Ba₂Sr₂As₂O in I4/mmm, No. 139 by TASK -> computed energy difference ΔE_g between the smallest direct and fundamental band gaps in TASK 0.00 eV
Mg₂ZnS₃ in Cmc2₁, No. 36 by HSE06 -> computed smallest direct band-gap energy E_g,dir 4.16 eV, ρ_calc 2.67 g/cm³, formation energy ΔE_cp relative to the most competing phases 15 meV atom⁻¹
YAl₂ in Fd3̄m, No. 227 by r²SCAN -> shear modulus of elasticity 68 GPa, elastic modulus 162 GPa
chalcopyrite MgSnSb₂, compare: mixture by RPBE -> E_g (RPBE) 0.18 eV
SrGaN in P4/nmm, No. 129, species: N2 by r²SCAN -> reaction energy for N₂ evolution 1.91 eV per molecule, first-stage gravimetric N₂ release capacity 3.3 %
Sr₂Fe₂OSe₂F₂ in I4/mmm, No. 139, Al interstitial defect (Alᵢ) by r²SCAN -> intercalation voltage for one added Al atom -0.55 V, lattice volume expansion due to a single aluminum interstitial 28.7 Å^3, change in total cell magnetisation on addition of one aluminum atom 1 μ_B
Ca3AlO in Pm-3m by r²SCAN -> ρ_calc 2.42 g/cm³, formation energy ΔE_cp relative to the most competing phases 13 meV atom⁻¹, atomization energy per atom 3.94 eV atom⁻¹, total density of states (TDOS) at E_F 0.54 per eV per atom
Ti₃Nb₂C₄ in C2/m, No. 12 by r²SCAN -> net magnetization 0.0 μ_B/atom
InGe₂SbTe₅ in P3m1, No. 156 by HSE06 with spin-orbit coupling -> difference between the direct and fundamental band gaps (HSE06+SOC) 0.17 eV, HSE06 energy gap without minus with spin-orbit interaction 0.16 eV
LaSc₁₅In₁₆S₄₈ in P1, No. 1 by HSE06+D3 -> computed energy gap 2.6 eV
AuSn₃Se₂ in I4/mmm, No. 139 by r²SCAN -> ΔE_f -0.3 eV atom⁻¹
stannite Ag₂CdGeSe₄ by r²SCAN -> ρ_calc 5.62 g/cm³, formation energy ΔE_cp relative to the most competing phases 10 meV atom⁻¹, atomization energy per atom 2.97 eV atom⁻¹
Co₈O₂(TeO₆)(AsO₄)₂ in Cmce, No. 64 by r2SCAN+U -> computed energy gap 1.7 eV
InGaAsP in R3m, No. 160 by HSE06 -> computed smallest direct band-gap energy E_g,dir 0.66 eV, computed E_gap with SO coupling 0.54 eV
Mn₂Sn₃O₈ in C2/m, No. 12 by r2SCAN+U -> Wulff shape elongation 1.14, flatness of the crystal's equilibrium form 1.96, dominant facet family's share of the equilibrium crystal shape (ECS) area 37 %, area-weighted mean surface energy from the Wulff construction 0.86 J m⁻², formation energy of a 5 nm nanoparticle -1.823 eV atom⁻¹, ECS sphericity 0.85
Cu₃In₃O₈ in P2₁/c, No. 14 by r²SCAN -> atomic volume 12 Å3/atom
CuBe2InS4 in I-42m by r2SCAN, averaged at 300 K, over all directions -> ⟨m_h*⟩ 1.02 mₑ
AgMgInTe₃ in C222₁, No. 20 by HSE06 -> computed energy gap 1.6 eV
Gd2Si2O7 in P21/c, interstitial Al by r²SCAN -> lattice volume expansion due to a single aluminum interstitial 41.8 Å^3, change in total cell magnetisation on addition of one aluminum atom 0.10 μ_B
Mg₈B₅₆N in Pmm2, No. 25, treated as non-magnetic by r²SCAN -> ΔE_f -0.1 eV atom⁻¹
LaIn3S6 in P21/m, start: HSE06 by G0W0 from HSE06 (with r2SCAN's spin-orbit coupling added) -> spin-orbit-corrected minimum direct gap from HSE06-based G₀W₀ 2.21 eV, difference between the lowest direct and fundamental band gaps (E_dir − E_g) from G₀W₀ on top of HSE06, including SOC 0.07 eV
MnTi₁₅S₃₂ in R3̄m, No. 166 by r2SCANh -> ρ_calc 3.18 g/cm³, formation energy ΔE_cp relative to the most competing phases 31 meV atom⁻¹
HoCu3Fe4O12 in Im-3 by r²SCAN -> atomic volume 10 Å3/atom [measured: volume 9.78 Å³/atom (300 K, diffraction)]
MgPd₂Au in I4/mmm, No. 139, (100) slab by r²SCAN -> electron work function 4.6 eV